[LDA] SnO2 (P6222) (remark: doubtful: it includes the strain energy of another functional's geometry): formation energy = -1.45 eV per atom [experiment: SnO2 (tetragonal, P42/mnm): formation enthalpy = -580.7 kJ/mol (298 K)]
[r²SCAN] Cd4TeSSe2 (Cm): formation energy = -0.69 eV per atom
[MACE-MPA-0 (machine-learned potential)] ZrCl4 (P2/c) (remark: doubtful: it includes the strain energy of another functional's geometry): formation energy = -1.91 eV per atom [experiment: formation enthalpy = -982.6 kJ/mol, or -2.037 eV/atom (298 K)]
[PBE+D3(BJ)] β-Si3N4 (remark: doubtful: it includes the strain energy of another functional's geometry): formation energy = -1.21 eV per atom [experiment: formation enthalpy = -828 kJ/mol (powder, 298.15 K, fluorine combustion calorimetry)]
[GGA-PBEsol] Sn2Sb2Se2Te3 (Cm): formation energy = -0.20 eV per atom
[GGA-PBE] SnSiO4 (Cmmm): formation energy = -1.97 eV per atom
[PET-OMAD-S (machine-learned potential)] ZrPtSi (Pnma): formation energy = -1.24 eV per atom
[GGA-PBE] SnGeO4 (I41md): formation energy = -1.59 eV per atom
[PBE+D3(BJ)] Td-TaIrTe4: formation energy = -0.34 eV per atom
[SevenNet-0 (machine-learned potential)] Ga3AlO6 (Cm): formation energy = -2.18 eV per atom
[PET-OMAD-S (machine-learned potential)] WMo2 (I4/mmm): formation energy = 0.00 eV per atom
[revPBE] Li2VBiO6 (R3): formation energy = -1.61 eV per atom
[GGA-PBE] CsTeO4 (I41/amd) (remark: doubtful: it includes the strain energy of another functional's geometry): formation energy = -0.63 eV per atom
[PET-OMat-S (machine-learned potential)] orthorhombic PdS2, free-standing 2D crystal, 1-layer (remark: doubtful: it includes the strain energy of another functional's geometry): formation energy = -0.30 eV per atom
[GGA-PBE] PbSn3O8 (Cmmm) (remark: doubtful: it includes the strain energy of another functional's geometry): formation energy = -1.27 eV per atom
[r²SCAN] In3PAs2 (I-4m2): formation energy = -0.38 eV per atom
[r²SCAN] TiPI (P3m1), free-standing 2D crystal, 1-layer (remark: doubtful: it includes the strain energy of another functional's geometry): formation energy = -0.74 eV per atom
[LDA] SnGe (P3m1) (remark: doubtful: it includes the strain energy of another functional's geometry): formation energy = 0.08 eV per atom
[LAK] BiSbSeTe2 (Cm) (remark: doubtful: it includes the strain energy of another functional's geometry): formation energy = -0.10 eV per atom
[SevenNet-0 (machine-learned potential)] AuNiPdSn (P3m1): formation energy = -0.08 eV per atom
[r2SCAN+D3(BJ)] Bi3SbSe3Te3 (Cm), free-standing 2D crystal, 1-layer: formation energy = -0.25 eV per atom
[GGA-PBEsol] CsRbTl2BrCl5 (Imm2): formation energy = -1.31 eV per atom
[WC] CsKAgGaF6 (F-43m): formation energy = -2.39 eV per atom
[r²SCAN] InGa2Al2AsSb4 (C2): formation energy = -0.27 eV per atom
[GGA-PBEsol] half-Heusler TiFeSb: formation energy = -0.42 eV per atom
[PBE+D3(BJ)] Si2GeN4 (Fd-3m) (remark: doubtful: it includes the strain energy of another functional's geometry): formation energy = -0.86 eV per atom
[SevenNet-0 (machine-learned potential)] TlInBi2F8 (Cm): formation energy = -2.17 eV per atom
[rev-vdW-DF2] Ge2Bi2Se5 (P-3m1): formation energy = -0.32 eV per atom
[r²SCAN] Zr6FeS2 (P-62m): formation energy = -0.77 eV per atom
[MACE-MPA-0 (machine-learned potential)] Ta3VSe8 (C2/m) (remark: doubtful: it includes the strain energy of another functional's geometry): formation energy = -0.75 eV per atom
[GGA-PBEsol] Zn4Se2TeS (I-42m): formation energy = -0.62 eV per atom
[GGA-PBEsol] Ca2BrCl3 (Pm): formation energy = -2.38 eV per atom